rSCAN gives tetragonal MnYSi (P4/nmm, #129) (using the LaMnSi cell parameters) a magnetic moment of 0.67 μB/atom.
WC gives B2 HfCo (Pm-3m, #221) a magnetic moment of 0.43 μB/atom.
MS0 predicts that trigonal Dy2CN2O2 (P-3m1, #164) has a magnetic moment of 1.43 μB/atom.
r²SCAN predicts that trigonal Al2Fe7 (P-3m1, #164) ((0001)-plane biaxial strain: +3.6%, cell clamped out of plane) has a magnetic moment of 1.99 μB/atom.
HSE gives orthorhombic AlCr (Cmcm, #63) (remark: doubtful: it relaxed to a cell whose proportions differ from the given one's by over 8%) a magnetic moment of 2.00 μB/atom.
HSE predicts that orthorhombic AlGaZn2Ce (Imm2, #44) has a magnetic moment of 0.20 μB/atom.
GGA-PBEsol gives tetragonal Fe5W3 (P4/mmm, #123) a magnetic moment of 1.13 μB/atom.
rMS-RPBEl predicts that PtNi2Pb (I-4m2) (on the lattice of PtNi2Ga) has a magnetic moment of 0.00 μB/atom.
GGA-PBEsol predicts that tetragonal Co2TiGe (I4/mmm, #139) has a magnetic moment of 0.49 μB/atom. As measured, Co2TiGe (Fm-3m) has a saturation moment per atom of 0.4975 μB (polycrystal, 2 K, SQUID-VSM saturation magnetization).
BLYP+U gives cubic Ni4MnEr (F-43m, #216) a magnetic moment of 1.38 μB/atom.
r²SCAN predicts that monoclinic ordered VPtS3Te0.5Se0.5 (Cm, #8) has a magnetic moment of 0.17 μB/atom.
MS-PBEl predicts that cubic GaCoMn2 (F-43m, #216) ((111) in-plane biaxial strain of +1.6%) has a magnetic moment of 2.00 μB/atom. In experiments on unstrained GaCoMn2 (F-43m), the saturation moment per atom is 0.5125 μB (polycrystal, 5 K, SQUID VSM magnetisation).
r²SCAN gives tetragonal Sn8CoMn3 (P422, #89) a magnetic moment of 0.15 μB/atom.
PBEsol+SOC predicts that trigonal FeRuBaSe6 (P312, #149) has a magnetic moment of 0.15 μB/atom.
LDA predicts that tetragonal FeAsSiO (P4mm, #99) (remark: not the ground state) has a magnetic moment of 0.00 μB/atom.
PBEsol+SOC gives tetragonal NiCoRh4La2B2 (I4/mmm, #139) a magnetic moment of 0.05 μB/atom.
r²SCAN gives Mn3Pt2 (P4/mmm) (+1% uniaxial strain along [100]) (remark: not the ground state) a magnetic moment of 2.58 μB/atom.
optB86b-vdW+SOC predicts that tetragonal AlFeLa2O6 (I4/m, #87) ((001) in-plane biaxial strain of +1.5%) (remark: not the ground state) has a magnetic moment of 0.50 μB/atom.
HISS predicts that CsCl-type CoSc has a magnetic moment of 0.18 μB/atom.
r²SCAN predicts that tetragonal VRuHfSi2 (I-4m2, #119) has a magnetic moment of 0.33 μB/atom.
WC gives orthorhombic NiCuCoAl (Pmmm, #47) a magnetic moment of 0.18 μB/atom.
LDA gives trigonal HfCrAs2 (P-3m1, #164) ((0001) in-plane biaxial strain of +2%) a magnetic moment of 0.00 μB/atom.
N12 predicts that TaVIr2O8 (Immm) has a magnetic moment of 0.00 μB/atom.
TM predicts that L12 Ni3Mn ((001) in-plane biaxial strain of -0.8%) has a magnetic moment of 1.28 μB/atom. In experiments on unstrained Ni3Mn (Cu3Au type, Pm-3m), the saturation moment per atom is 1.1 μB (0 K, ordered).
mBJ gives cubic WMnSrBaO6 (F-43m, #216) a magnetic moment of 0.50 μB/atom.
r²SCAN+rVV10 predicts that triclinic PtMnO4 (P-1, #2) has a magnetic moment of 0.00 μB/atom.
MGGAC predicts that Cs2BaMnBr6 (P-3m1) has a magnetic moment of 0.50 μB/atom.
WC predicts that Fe3Ge (Fm-3m) (-2.4% uniaxial strain along [111]) has a magnetic moment of 1.50 μB/atom. In experiments on unstrained Fe3Ge (Fm-3m), the saturation moment per atom is 1.323 μB (saturation magnetisation).
GGA-PBEsol gives monoclinic Eu4O4SeS (C2/m, #12) a magnetic moment of 2.40 μB/atom.
PBEsol+SOC gives Nb3FeRh2 (P4/mmm) a magnetic moment of 0.08 μB/atom.
WC predicts that tetragonal PdCoMn4Ta6 (I4/mmm, #139) has a magnetic moment of 0.13 μB/atom.
PBEsol+SOC predicts that Heusler AlCo2Ta (-2.25% uniaxial deformation along [110], cell otherwise fixed) has a magnetic moment of 0.47 μB/atom. Experimentally, unstrained AlCo2Ta (L2_1, Fm-3m) has a saturation moment per atom of 0.375 μB.